Simulation summary

Compound & Symmetry & Case & Theory & Remark & Result & experiment \\
\hline
SrCu2GeSb2 & P-3m1 & - & HSE06 hybrid DFT & - & volume 23.0 Å³ per atom & - \\
MnRuZnGa & F-43m & spins parallel & WC & - & net magnetic moment 0.81 μB per atom & - \\
NaBrF$_2$ & R-3m, #166 & (0001) in-plane biaxial strain of -2.4% & r2SCAN meta-GGA & - & median energy of the optical transitions 8.646 eV; energy relative to the unstrained cell 3.638 meV/atom; mean in-plane stress, positive in tension -1.153 GPa & - \\
C$_6$FCl$_2$N$_3$O$_6$ & C2, #5 & 1.5 GPa & LMBJ & doubtful & hole mass (harmonic mean over directions) 5.091 m_e & - \\
RhCu$_3$Ag$_2$ & Amm2, #38 & - & r²SCAN+rVV10 & doubtful: it includes the strain energy of another functional's geometry & formation energy 0.14 eV per atom & - \\
FeCoB$_2$ & Amm2, #38 & (100) in-plane biaxial strain of +3% & r2SCAN meta-GGA & - & density of states within about 0.2 eV of the Fermi level 0.541 states/eV per atom; mean Fermi velocity 2.391 10⁵ m/s; spin polarisation near the Fermi level -27.70 %; largest spin moment on one atom 1.646 μB & - \\
Fe$_2$Cr$_3$O$_{12}$ & P2$_1$/c, #14 & - & r2SCAN meta-GGA & not the ground state & net magnetic moment 0.59 μB per atom & - \\
Sn$_4$Zn$_2$S$_3$Se$_3$ & C2/m, #12 & 6 GPa & SOGGA & - & calculated band gap 0.00 eV & - \\
Ti$_6$GeSb & Pm-3, #200 & - & r2SCAN meta-GGA & - & volume 16.8 Å³ per atom & - \\
CsRbIrCl$_4$Br$_2$ & I-4m2, #119 & (001) in-plane biaxial strain of +2.4% & DFT (PBEsol) & - & net magnetic moment 0.11 μB per atom & - \\
AlGa$_5$N$_5$As & P3m1, #156 & - & MS-PBEl & doubtful: the k-mesh, or the interpolation on it, may be too coarse & density of states within about 0.4 eV of the Fermi level 0.087 states/eV per atom & - \\
wurtzite cadmium telluride & P6$_3$mc, #186 & - & Stillinger-Weber (force field) & - & volume 34.4 Å³ per atom & CdTe (F-43m): volume 34.01 Å³/atom (diffraction) \\
CrAl12 & Im-3 & - & r2SCAN meta-GGA & - & Poisson's ratio (Hill average) 0.233; longitudinal speed of sound in a polycrystal 7.705 km/s; transverse speed of sound in a polycrystal 4.545 km/s; elastic Debye temperature 596.0 K & - \\
orthorhombic tridymite (SiO2) & C2221 & -2% uniaxial strain along [100] & WC & - & energy relative to the unstrained cell 0.825 meV/atom; uniaxial stress, positive in tension -0.953 GPa & - \\
VRh$_6$In & P4/mmm, #123 & - & MACE-MPA-0 (machine-learned potential) & - & volume 14.6 Å³ per atom & - \\
Cu$_2$HgGeSeTe$_3$ & Cm, #8 & same cell size and shape as Cu$_2$HgGeSTe$_3$ & r2SCAN meta-GGA & - & density of states within about 0.2 eV of the Fermi level 0.041 states/eV per atom & - \\
MAX-phase niobium gallium carbide & - & uniaxial strain ε = +2.4% along [11-20] & PET-OMat-S (machine-learned potential) & - & volume 14.9 Å³ per atom & - \\
NaMg$_2$AlSeS$_3$ & Cm, #8 & (010) in-plane biaxial strain of +2% & GLLB-SC & - & calculated smallest direct gap 5.808 eV & - \\
InCuAl$_2$O$_4$ & P-6m2, #187 & uniaxial strain ε = -2.25% along [11-20] & WC & - & lowest optical phonon at the zone centre (negative if imaginary) 53.14 cm⁻¹ & - \\
Ag$_2$GeTe$_3$ & Cmc2$_1$, #36 & (100) in-plane biaxial strain of -4.5% & LAK & - & calculated band gap 0.55 eV & unstrained Ag2GeTe3 (phase not stated): band gap 0.25 eV (existence of the compound disputed) \\
Ti$_2$ZnN & P6$_3$/mmc, #194 & - & WC & - & density of states within about 0.2 eV of the Fermi level 0.556 states/eV per atom & - \\
chalcopyrite copper aluminum disulfide & - & (110) in-plane biaxial strain of +2% & HSE06 hybrid DFT & - & calculated smallest direct gap 3.053 eV; median energy of the optical transitions 7.762 eV & unstrained CuAlS2 (chalcopyrite, I-42d): band gap 3.5 eV (direct) \\
In$_2$GeTe$_4$ & I-4m2, #119 & - & PET-OMat-S (machine-learned potential) & - & formation energy -0.13 eV per atom & - \\
SnIBr$_2$ & C2/m, #12 & - & MACE-MPA-0+D3(BJ) (machine-learned potential) & - & lowest optical phonon at the zone centre (negative if imaginary) 20.85 cm⁻¹ & - \\
MgZr2Pt4Zn & R-3m & R-3m order with 50% unlike pairs & r²SCAN+SOC & - & density of states within about 0.4 eV of the Fermi level 0.448 states/eV per atom & - \\
Sr$_2$ScTaO$_6$ & P4/mmm, #123 & - & DFT (PBEsol) & - & formation energy -3.24 eV per atom & - \\
LaCrO4 & C2/c & on the lattice of LaMoO4 & r2SCAN meta-GGA & - & mean distance to the nearest neighbour 1.842 Å; mean distance from the Cr site to its 4 nearest neighbours 1.722 Å & - \\
Ba$_3$Sr$_3$Pb$_2$SbGe$_3$ & C2, #5 & (010) in-plane biaxial strain of +1% & r2SCAN meta-GGA & - & volume 35.3 Å³ per atom & - \\
Nb & Im-3m & -1% uniaxial strain along [001] & ADP (force field) & - & energy relative to the unstrained cell 0.927 meV/atom; uniaxial stress, positive in tension -1.631 GPa & - \\
Rb2Li4UO6 & P-3m1 & - & DFT (PBEsol) & - & formation energy -2.16 eV per atom & - \\
Nb$_2$CrMn$_3$Ir$_6$ & C2/m, #12 & - & DFT (PBEsol) & doubtful & formation energy -0.37 eV per atom & - \\
wurtzite lithium bromide & - & 3 GPa & HSE06@PBE & - & calculated band gap 6.36 eV & LiBr (NaCl structure, Fm-3m) at ambient pressure: band gap 7.95 eV \\